[RPBE] monoclinic CoGe (C2/m), compare: structure: volume in RPBE = 13.70 Å³ per atom, formation energy in RPBE = -0.157 eV per atom
[RPBE] Ba(BF4)F (Pmn21), compare: mixture: volume in RPBE = 15.53 Å³ per atom, formation energy in RPBE = -3.278 eV per atom
[RPBE] ZrPdSb (Pnma), compare: mixture: volume in RPBE = 20.40 Å³ per atom, formation energy in RPBE = -0.715 eV per atom [measured: volume 19.17 Å³/atom (diffraction)]
[RPBE] Ag3AuGa (Pnma), compare: mixture: volume in RPBE = 18.40 Å³ per atom, formation energy in RPBE = -0.051 eV per atom
[RPBE] Zr4GaN2 (Cmcm), compare: mixture: volume in RPBE = 16.05 Å³ per atom, formation energy in RPBE = -1.119 eV per atom